DFT results

optB88-vdW run on NiFePBr, sheet, +0.8% uniaxial strain in its plane, at right angles to a shortest lattice vector (remark: doubtful) finished: WF = 4.97 eV
PBE+D3(BJ) run on α-HgI2 (space group P42/nmc), +2.4% biaxial strain in the (001) plane, other dimensions held finished: lowest Γ-point phonon frequency excluding acoustic modes (imaginary reported as negative) = 17.17 1/cm
SevenNet-0 (machine-learned potential) run on cubic PbTiO3 (space group Pm-3m) (remark: without LO-TO splitting) finished: highest phonon wavenumber at q = 0 (without LO–TO splitting) = 449 1/cm [observed: PbTiO3 (tetragonal perovskite, P4mm): highest zone-centre phonon 626.8 cm⁻¹ (ceramic, 300 K, unpolarised Raman)]
SevenNet-0 (machine-learned potential) run on MoFeCo2P2 (space group P-62m), under uniaxial strain of +1% in the [0001] direction finished: volume per atom = 11.7 Å³/atom
PBEsol run on Mg5ZnO6 (space group P31m), at 5 GPa finished: lattice parameter a = 5.650 Å, length of lattice vector c = 4.945 Å, theoretical density = 3.437 g cm⁻³, average distance from each atom to its closest neighbor = 1.946 Å, minimum distance from Zn to its nearest neighbors = 1.961 Å, maximum distance from Zn to its first-shell neighbors = 1.981 Å
PBEsol run on HfRu2N3 (space group P-3m1) finished: lattice parameter a = 3.236 Å, length of lattice vector c = 6.617 Å, theoretical density = 11.70 g cm⁻³, average distance from each atom to its closest neighbor = 2.140 Å
GFN1-xTB (tight binding) run on ZrSSe (space group P3m1), +1.2% uniaxial strain along [11-20] (remark: doubtful: it relaxed to a cell whose proportions differ from the given one's by over 8%; without LO-TO splitting) finished: highest phonon wavenumber at q = 0 (without LO–TO splitting) = 245 1/cm
MACE-MPA-0 (machine-learned potential) run on hexagonal Mg2Ni (space group P6_222) finished: enthalpy of formation = -0.17 eV atom⁻¹ [observed: formation enthalpy -36.3 kJ/mol (calorimetry)]
MACE-MPA-0 (machine-learned potential) run on Mg2SiO4 (space group P-3m1), +2% uniaxial strain along [0001], other dimensions held finished: strain energy = 4.273 meV atom⁻¹, applied uniaxial stress (σ > 0 for tension) = 6.260 GPa
LDA run on GaAlSb2 (space group P-4m2) finished: computed band gap = 0.45 eV
MACE-MPA-0+D3(BJ) (machine-learned potential) run on InGa3B4O12 (space group R32), -1.6% biaxial strain in the (0001) plane finished: volume per atom = 9.4 Å³/atom
optB88-vdW run on Zn2AsBr (space group R3m), under +1.5% shear between [0001] and [1-100] (remark: without LO-TO splitting) finished: highest phonon wavenumber at q = 0 (without LO–TO splitting) = 265 1/cm